Calculated properties

Compound  Symmetry  System  observed  Functional  Remark  Theoretical band gap [eV]
(10-11)-oriented rhombohedral titanium indium nitride Ti2In2N surface  R-3m  8.1 Å slab  -  HSE  -  0.00
orthorhombic SnPbSb2O4Cl2  Amm2  -  -  r²SCAN  -  2.03
tetragonal Ag4Al5 intermetallic  I4/mmm  (100) slab, 8.6 Å slab  -  HSE  -  0.00
(001)-oriented monoclinic hafnium copper germanide Hf2CuGe surface  P2_1/m  14.0 Å slab  -  HSEsol  -  0.00
tetragonal BaPt2Al2 intermetallic  P4/nmm  -  -  r²SCAN  -  0.00
Nb2Cu4AlGa  P4/mmm  -  -  BEEF-vdW  -  0.00
monoclinic niobium rhenium selenide Nb3ReSe8  Cm  -  -  HSE06+D3(BJ)  -  0.00
(0001)-oriented rhombohedral palladium gold antimonide Pd3AuSb8 surface  R-3  11.3 Å slab  -  r2SCAN+SOC  -  0.00
BaSrCrO4  P21/m  -  -  HSE  -  3.36
trigonal SrMgCu2Zn2 intermetallic  P-3m1  (11-20) slab, 4.3 Å slab  -  r²SCAN  -  0.00
V4WRu  Cmmm  (100) surface, 10.5 Å film  -  r2SCAN+SOC  -  0.00
tetragonal MoNi2Al intermetallic  P4/mmm  (110) slab, 5.7 Å slab  -  r²SCAN  -  0.00
Sr2P  Fd-3m  (001) surface, 12.5 Å film  -  GGA-PBEsol  -  0.00
(010)-oriented orthorhombic barium manganese fluoride BaMnF4 surface  Cmc2_1  7.5 Å slab  -  HSE  not the ground state  4.51
TiO2-II  Pbcn  -  TiO2 (Pbcn): band gap 3.18 eV (powder, nanostructure, valence-loss EELS and UV-VIS diffuse reflectance)  HSE  -  4.13
tetragonal mercury barium copper oxide HgBa2CuO4  P4/mmm  -  -  PBEsol+D3(BJ)  -  0.00
tetragonal Sc5SnBi4 intermetallic  I4/m  (110) slab, 19.8 Å slab  -  HSE  -  0.00
ZrB12  Fm-3m  -  band gap 0 eV (a metal, no gap)  HSE  -  0.00
zirconium niobium carbide Zr4NbC4  -  (001) film, ca. 9 Å thick, in the ordered crystal's own setting, outermost C sites occupied by B  -  HSEsol  -  0.00
(001)-oriented cubic V4SbSe8 surface  F-43m  15.3 Å slab  -  r²SCAN  -  0.00
SrCaAg  I4mm  -  -  N12-SX  -  0.00
(11-20)-oriented hexagonal yttrium nickel telluride Y2Ni2Te surface  P-6m2  4.0 Å slab  -  HSE  -  0.00
monoclinic LiH2N  C2/c  -  -  evGW0@r2SCAN  -  5.47
tetragonal hafnium platinum indium antimonide Hf2Pt2InSb  I-42d  -  -  HSE  -  1.18